DFT results

- Eu1 Se1 Sr1 Te1 in R3m, ε_[0001] = -3%, uniaxial: DFT (PBE) mean Fermi speed 1.260 10⁵ m/s, maximum atom-resolved spin moment 6.611 μ_B, elastic strain energy 4.554 meV per atom, uniaxial stress σ (positive in tension) -1.382 GPa
- rock-salt CrN in Fm-3m, -3% uniaxial strain along [111], other dimensions held: DFT (PBE) (remark: not the ground state) mean Fermi speed 2.281 10⁵ m/s, near-E$_F$ spin polarization 67.71 %, maximum atom-resolved spin moment 2.286 μ_B, uniaxial stress σ (positive in tension) -8.573 GPa [expt.: unstrained CrN (Fm-3m): ordered moment 2.4 μB (for Cr, in the orthorhombic phase below the Néel point, by neutron diffraction)]
- δ-NbN: DFT (PBEsol) mean Fermi speed 8.960 10⁵ m/s
- BiSi3 in Im-3m: DFT (PBEsol) (remark: doubtful) mean Fermi speed 8.960 10⁵ m/s